{"compound": "BaP2N4", "space_group": "Ima2", "method": "r2SCAN", "volume [Å^3/atom]": 13.3}
{"compound": "Li-Ni-In compound Li3Ni3In2", "space_group": "Pn-3m, No. 224", "method": "r2SCAN", "volume [Å^3/atom]": 13.7}
{"compound": "YHSe", "space_group": "P63/mmc, No. 194", "method": "HSEsol", "volume [Å^3/atom]": 16.1}
{"compound": "KZn3Sb2As", "space_group": "P4/nmm", "method": "r2SCAN+rVV10", "volume [Å^3/atom]": 24.4}
{"compound": "La-Mg-Ni compound LaMgNi4", "space_group": "F-43m, No. 216", "method": "r2SCAN", "volume [Å^3/atom]": 14.8}
{"compound": "Zn2SiTe4", "space_group": "I-42m", "method": "r2SCAN+rVV10", "volume [Å^3/atom]": 29.8}
{"compound": "LiLuOF2", "space_group": "Pca21, No. 29", "method": "r2SCAN", "volume [Å^3/atom]": 11.7}
{"compound": "Sr-Ag-In compound SrAg3In2", "space_group": "P6/mmm, No. 191", "method": "r2SCAN", "volume [Å^3/atom]": 23.5}
{"compound": "fcc Fe", "space_group": "Fm-3m", "method": "r2SCAN", "volume [Å^3/atom]": 12.1, "experiment": "volume = 11.58 Å³/atom (diffraction)"}
{"compound": "cesium barium tantalum sulfide (CsBaTa2S6)", "space_group": "P-6, No. 174", "method": "r2SCAN", "volume [Å^3/atom]": 25.9}
{"compound": "rubidium mercury sulfide (Rb2HgS2)", "space_group": "C2/m, No. 12", "method": "r2SCAN+rVV10", "volume [Å^3/atom]": 34.9}
{"compound": "magnesium zirconium nitride (MgZrN2)", "space_group": "I41/amd, No. 141", "method": "PBE", "volume [Å^3/atom]": 11.6}
{"compound": "chromium rhenium boride (Cr5ReB4)", "space_group": "Amm2, No. 38", "method": "r2SCAN", "volume [Å^3/atom]": 9.2}
{"compound": "ZnN2H4Te", "space_group": "P21, No. 4", "method": "PBE", "volume [Å^3/atom]": 14.1, "experiment": "volume = 13.15 Å³/atom (293 K, diffraction)"}
{"compound": "Zr-Fe-Sn compound Zr6FeSn2", "space_group": "P-62m, No. 189", "system": "no spin", "method": "r2SCAN", "volume [Å^3/atom]": 21.4}
{"compound": "NaMgBe3F9", "space_group": "R3", "method": "r2SCAN", "volume [Å^3/atom]": 13.2}
{"compound": "LiLaSnP2", "space_group": "P21/m", "method": "r2SCAN", "volume [Å^3/atom]": 22.9}
{"compound": "lithium yttrium manganese germanide (LiY3Mn3Ge2)", "space_group": "P-62m, No. 189", "method": "r2SCAN", "volume [Å^3/atom]": 20.4}
{"compound": "Sm-Cu-Pb compound Sm5CuPb3", "space_group": "P63/mcm, No. 193", "method": "r2SCAN", "volume [Å^3/atom]": 28.7}
{"compound": "KLu(SO4)2", "space_group": "R-3, No. 148", "method": "r2SCAN", "volume [Å^3/atom]": 14.2}
{"compound": "CaPtO3", "space_group": "Cmcm", "method": "HSE06", "volume [Å^3/atom]": 11.3, "experiment": "volume = 11.40 Å³/atom (diffraction)"}
{"compound": "Sb", "space_group": "Im-3m", "method": "PBE", "volume [Å^3/atom]": 27.2, "experiment": "Sb (R-3m): volume = 29.96 Å³/atom (4 K, diffraction)"}
{"compound": "Eu-Pb compound EuPb3", "space_group": "Pm-3m, No. 221", "method": "r2SCAN", "volume [Å^3/atom]": 30.0, "experiment": "volume = 29.74 Å³/atom (diffraction)"}
{"compound": "Th2S3-type Ti2O3", "method": "PBE", "volume [Å^3/atom]": 9.2, "experiment": "Ti2O3 (R-3c): volume = 10.53 Å³/atom (diffraction)"}
{"compound": "LaPt2Al2", "space_group": "I4/mmm", "method": "PBEsol", "volume [Å^3/atom]": 19.3}
{"compound": "cerium antimonide (Ce2Sb)", "space_group": "I4/mmm, No. 139", "method": "r2SCAN", "volume [Å^3/atom]": 31.1, "experiment": "volume = 30.65 Å³/atom (293 K, diffraction)"}
{"compound": "La-Ir compound LaIr5", "space_group": "P6/mmm, No. 191", "method": "r2SCAN", "volume [Å^3/atom]": 17.8, "experiment": "volume = 17.63 Å³/atom (diffraction)"}
{"compound": "BaMg2As2", "space_group": "I4/mmm", "method": "HSE06", "volume [Å^3/atom]": 25.8}
{"compound": "NaMn(OH)4", "space_group": "P-1, No. 2", "method": "r2SCAN+U+rVV10", "volume [Å^3/atom]": 8.9}
{"compound": "Li2Ba", "space_group": "Imma", "method": "r2SCAN", "volume [Å^3/atom]": 37.1}
{"compound": "La-Gd-Mg-Ni compound LaGd3Mg2Ni3", "space_group": "Amm2, No. 38", "method": "r2SCAN", "volume [Å^3/atom]": 23.2}
{"compound": "silver gold fluoride (AgAuF4)", "space_group": "I4/mcm, No. 140", "method": "r2SCAN+rVV10", "volume [Å^3/atom]": 14.3, "experiment": "volume = 15.12 Å³/atom (diffraction)"}